First-principles data

L10 FeNi in P4/mmm, -0.5% (001) biaxial strain
functional: PBE
min. optical phonon freq. at Γ (imag. as negative): 203.2 cm^-1

La-Fe-Al compound La3Fe4Al7 in Immm
functional: PBE
net spin moment: 0.00 μB per atom

AsGa3Sb2 in Imm2
functional: PBE
remark: without LO-TO splitting
ω_max(Γ): 239 cm^-1

w-BN in P63mc, +1.5% uniaxial strain along [0001]
functional: LDA
remark: doubtful
mh* (harmonic average over directions): 0.765 m0

GeHfO8SiSn in I-4m2
functional: PBE
mh* (harmonic average over directions): 2.236 m0

Al2As3Ga2Sb in Fmm2, strained +5.4% in shear between [001] and [010]
functional: PBEsol
avg. NN distance rNN: 2.473 Å
shortest Al–neighbor distance in the first coordination shell: 2.455 Å
distance from aluminum to the furthest atom in its first coordination sphere: 2.625 Å

magnesium chromium oxide (MgCrO2) in P4/mmm
functional: MACE-MPA-0 (machine-learned potential)
remark: not the ground state
atomic volume: 11.5 Å³ per atom

MgZnGa4O8 in F-43m
functional: HSE06@PBE
calculated bandgap: 4.62 eV
observed: Zn0.5Mg0.5Ga2O4 (alloy, spinel, Fd-3m): band gap 4.75 eV (single crystal)

silver copper mercury iodide (AgCuHgI4) in P222, -2% (001) biaxial strain
functional: GFN1-xTB (tight binding)
calculated smallest valence-to-conduction band gap at the same k-point: 2.973 eV

cubic SrTiO3 in Pm-3m, +4.5% biaxial strain in the (001) plane
functional: LDA
calculated bandgap: 1.61 eV
observed: unstrained SrTiO3 (cubic perovskite, Pm-3m): band gap 3.2 eV

PbI2 (lead(II) iodide), 2D sheet
functional: HSE06
calculated smallest valence-to-conduction band gap at the same k-point: 3.652 eV

BaSrIrO4 in I4mm
functional: PBE
DOS within ~0.2 eV of EF: 0.530 states/eV per atom

hafnium zirconium titanium nitride (HfZrTi4N6) in P3m1
functional: rSCAN
DOS within ~0.4 eV of EF: 0.381 states/eV per atom

vanadium selenide (V3Se4) in C2/m, spins antiparallel between neighbouring (010) planes
functional: LAK
remark: doubtful: it includes the strain energy of another functional's geometry
total energy referenced to the ferromagnetically initialised calculation: -82.78 meV per V atom

LiGa3 in Pm-3m, on the lattice of LuGa3
functional: r2SCAN
DOS within ~0.2 eV of EF: 0.374 states/eV per atom
isotropic shear modulus μ (Hill approximation): 14.15 GPa
Young's modulus (Voigt–Reuss–Hill average): 37.02 GPa
single-crystal elastic constant C11: 61.03 GPa
single-crystal elastic constant C12: 17.68 GPa
single-crystal elastic constant C44: 10.57 GPa

TaAs in I41md, +3% biaxial strain in the (110) plane, other dimensions held
functional: PBEsol
strain energy: 41.11 meV/atom
⟨σ∥⟩ (tension positive): 12.02 GPa

BGa2Sb3 in P3m1
functional: PBEsol
ρ: 5.747 g/cm3
avg. NN distance rNN: 2.454 Å
cell length a: 4.107 Å
lattice parameter c: 10.20 Å
average of the 4 shortest interatomic distances from the B site: 2.415 Å

Cu6FeGeS8 in F-43m, ε_biax = -2.4% in the (001) plane, all other strains zero
functional: PBEsol
DOS within ~0.4 eV of EF: 0.497 states/eV per atom
DOS spin polarization near EF: 4.64 %
maximum spin magnetic moment on a single atom: 2.237 μ_B
⟨σ∥⟩ (tension positive): -5.077 GPa

ordered Hf0.5Ti0.5O2 in P-4m2, at p = 5 GPa
functional: PBE
calculated bandgap: 2.38 eV
observed: Hf0.5Ti0.5O2 (orthorhombic, Pbcn): optical gap 3.42 eV (film, annealed, indirect allowed transition, XPS Hf:Ti 0.38:0.62, optical absorption)

strontium scandium tantalum oxide (Sr2ScTaO6) in C2/c, +1.5% (001) biaxial strain
functional: PBEsol
min. optical phonon freq. at Γ (imag. as negative): -51.74 cm^-1

InAlO3 in R3c
functional: r2SCAN
atomic volume: 10.2 Å³ per atom

ordered Sr0.5Ca0.5O in P-6m2, +2% [1-100] uniaxial strain, lateral dimensions fixed
functional: rigid-ion Morse (force field)
strain energy: 2.619 meV/atom
longitudinal stress in uniaxial tension (+) or compression (−): 2.716 GPa

lanthanum cobalt oxide (La2CoO4) in I4/mmm, +2% (001) biaxial strain
functional: PBEsol
atomic volume: 13.1 Å³ per atom
observed: unstrained La2CoO4 (Cmce): volume 13.50 Å³/atom (diffraction)

HfZr2Ta3N6 in Pmm2, -0.5% biaxial strain in the (010) plane
functional: PBE
DOS within ~0.4 eV of EF: 0.368 states/eV per atom
strain energy: 1.202 meV/atom
⟨σ∥⟩ (tension positive): -3.407 GPa